First-principles data

compound, space group, case, functional, remark, result, experiment
HfV₂SiC₄, P3m1, -, r²SCAN-L, -, E_form -0.12 eV/atom, -
Mg₂IrO₄, P2/m, -, vdW-DF-cx, -, calculated bandgap 0.00 eV, -
epsilon-InSe, -, -, HSE06+D3, -, calculated bandgap 1.22 eV, "band gap = 1.31 eV (4 K, near-band-edge photoluminescence peak)"
AgHF₂, P6₃/mmc, "+2.4% equibiaxial strain in (0001), other strain components zero", MS1, -, hole conductivity effective mass (directional harmonic mean) 5.618 m0; E_strain 2.603 meV per atom; ⟨σ∥⟩ (tension positive) 1.694 GPa, -
FeV₂InN, P4/mmm, -, DFT-PBEsol, -, K0 206 GPa, -
Mo2ReSSe5, Cm, -, rev-vdW-DF2, -, density of states within about 0.2 eV of the Fermi energy 0.470 states/eV per atom, -
C7H6N4Te, P-1, -, rVV10, doubtful: the cell isn't fully relaxed, hole conductivity effective mass (directional harmonic mean) 2.675 m0; Hill shear modulus 3.81 GPa; modulus of elasticity (Hill average) 10.40 GPa; VRH Poisson's ratio 0.364, -
Eu₃SnZnTe₅, R3m, -1.5% isotropic strain within the (0001) plane, DFT-PBEsol, -, net magnetic moment μ 2.10 μB per atom, -
Cr3Ge, Fm-3m, +0.5% biaxial strain in the (111) plane, DFT-HSE06, -, net magnetic moment μ 0.50 μB per atom, -
Mo₃Ru₂Ni, P6̄m2, -, PET-OMat-S (machine-learned potential), -, volume 14.4 Å^3/atom, -
GaAl₂As₃, P3m1, -, GFN1-xTB (tight binding), -, volume 22.4 Å^3/atom, -
SnSeS, P2/m, -, DFT-r2SCAN, -, volume 25.7 Å^3/atom, -